DFT results

Task: estimate the r2SCAN result for GaAl3As4 [P-43m].
Answer: ρ$_{calc}$ 4.09 g/cm3, formation energy ΔE$_{cp}$ relative to the most competing phases 3 meV per atom and cohesive energy E$_{c}$ 3.72 eV/atom

Task: estimate the r2SCAN result for BaSrSbI [R3m].
Answer: heat of formation -1.63 eV/atom

Task: estimate the r2SCAN result for YNi$_{2}$B$_{2}$C [I4/mmm].
Answer: volume 10.7 Å³ per atom

Q: What does r²SCAN+rVV10 give for NaThS$_{2}$ (10-17) [R-3m]?
A: The surface energy per unit area is 0.69 J/m^2.

Task: estimate the r²SCAN+rVV10 result for InSb$_{2}$S$_{4}$Cl [C2/m].
Answer: volume 24.3 Å³ per atom
In the lab, InSb2S4Cl (C2/m) shows a volume of 24.32 Å³/atom (293 K, diffraction).

Q: What does r²SCAN+U give for LuCu$_{6}$Ta$_{7}$O$_{22}$ [P2/c]?
A: The shear modulus is 40 GPa and the Young's modulus E is 114 GPa.

Task: estimate the HSE06 result for Cu$_{2}$In$_{2}$TeS$_{3}$ [C2].
Answer: theoretical VBM–CBM gap 1.07 eV

Q: What does r²SCANh give for RbNbO$_{3}$ [Cmcm]?
A: The high-frequency dielectric constant ε$_{∞}$ is 2.96, the lowest zone-centre optical mode frequency is -53 1/cm and the highest Γ-point phonon frequency including LO–TO splitting is 941 1/cm.

Task: estimate the r²SCAN+U, with HSE06's ε∞ result for Mn$_{2}$TiO$_{6}$ [P4$_{2}$/mnm].
Answer: highest Γ-point phonon frequency including LO–TO splitting 816 1/cm and birefringence Δn at zero frequency 0.12

Task: estimate the HSE06+D3 result for Zn2GeSiAs4 [I-42m].
Answer: heat of formation -0.17 eV/atom

Q: What does DD-r²SCANH with spin-orbit coupling give for InPSe2S2 [#12]?
A: The DD-r²SCANH direct–fundamental gap difference E$_{g}$,dir − E$_{g}$ is 0.15 eV.

Task: estimate the strained cells' stresses (r²SCAN) result for B1 ScN.
Answer: longitudinal modulus M passed to AMSET 438 GPa

Task: estimate the r²SCAN, from the Fermi surface result for SrRhGeH [P4/mmm].
Answer: direction-averaged plasma frequency 2.43 eV

Task: estimate the r2SCAN result for monoclinic KLuW$_{2}$O$_{8}$.
Answer: shear modulus 37 GPa and Young's modulus E 99 GPa

Q: What does HSE06 give for Li$_{2}$Ca$_{4}$SbAsO$_{2}$ [P4/mmm] (carriers: both)?
A: The HSE06 minimum same-k energy spacing from the lowest conduction band to the next near the conduction band minimum (up to 5 eV) is 1.31 eV, the smallest principal hole effective mass (HSE06) is 0.09 m_e, the m$_{h}$* in the heaviest direction (HSE06) is 0.69 m_e, the assured hole density-of-states effective mass (HSE06) is 0.32 m_e, the valence band complexity factor N$_{v}$*K* from HSE06 is 2.0 and the assured hole complexity factor calculated with the HSE06 hybrid functional is 2.0.

Task: estimate the Boltzmann equation in r²SCAN+rVV10 result for Cu3TaTe3S [R3m] (temperature: 300).
Answer: orientation-averaged phonon thermal conductivity at 300 K from r²SCAN Boltzmann transport calculations 5.15 W/mK, minimum over directions of the lattice thermal conductivity κ$_{l}$ at 300 K from r2SCAN Boltzmann transport 5.11 W/mK, max-to-min anisotropy ratio of the phonon thermal conductivity at 300 K from r²SCAN BTE calculations 1.01, average frequency-normalised phonon linewidth at 300 K (Boltzmann transport, r2SCAN) 1.45 % and off-diagonal share of the lattice thermal conductivity at 300 K from r2SCAN Boltzmann transport 0.86 %